Calculated properties

PBE0@PBE run on monoclinic GaAlO3 (C2/m), In substituting for Ga, 1 in 6 finished: calculated widest gap near the Fermi level = 5.712 eV, calculated gap between filled and empty levels = 5.712 eV [measured: GaAlO3 (alloy, R-3c): band gap 6.45 eV (film, XPS energy-loss onset)]
WC run on cubic InAgLi₂ (F4̄3m, no. 216), neutral vacant Li site (next to 4 In and 4 Li), relative to the pure elements, supercell of 32 atoms (remark: doubtful: it includes the strain energy of another functional's geometry) finished: defect formation energy = 1.04 eV
GGA-PBE run on hexagonal CuBaP (P6₃/mmc, no. 194), Cu-site Zn, with 25% zinc finished: lattice constant a = 4.205 Å, lattice constant c = 9.494 Å, mean distance from the doped site to its 3 nearest neighbours = 2.428 Å, change in volume per atom = 1.565 %
r2SCAN+D3(BJ) run on β-BiI, I-site Se (site 2 of 2), sublattice concentration 1/12 finished: lattice constant a = 14.62 Å, lattice constant b = 4.353 Å, lattice constant c = 10.68 Å, mean distance from the doped site to its 2 nearest neighbours = 2.736 Å, change in volume per atom = -2.447 %
r²SCAN run on BeGePAs (R3m), (11-20) surface, 9.5 Å film finished: electron affinity = 5.01 eV
PBE0@PBE run on tetragonal ordered PbSe₀.₅S₀.₅(110) surface (P4/mmm, no. 123), 12.2 Å thin film finished: ionization potential = 5.16 eV
GGA-PBEsol run on In2GaAl2As5 (R3m), (11-20) surface, 4.1 Å film finished: surface energy = 0.53 J/m²
MACE-MPA-0 (machine-learned potential) run on orthorhombic NbAlO₄(010) surface (Cmmm, no. 65), 9.7 Å thin film finished: surface energy = 0.42 J/m²
LDA run on ReVS3Te (Pmn21) (remark: doubtful: the gap is so narrow that the bands may be inverted) finished: hole mass (harmonic mean over directions) = 1.325 m_e
LDA run on trigonal Cd₂BaSb₂(101̄1) surface (P3̄m1, no. 164), 11.0 Å thin film finished: electron affinity = 3.28 eV
GGA-PBE run on tetragonal PdHf₂(110) surface (I4/mmm, no. 139), 4.6 Å thin film finished: density of states within about 0.2 eV of the Fermi level = 1.227 states/eV per atom
GGA-PBE run on orthorhombic Mg₃AsSb (Pmm2, no. 25) finished: volume = 27.0 Å³ per atom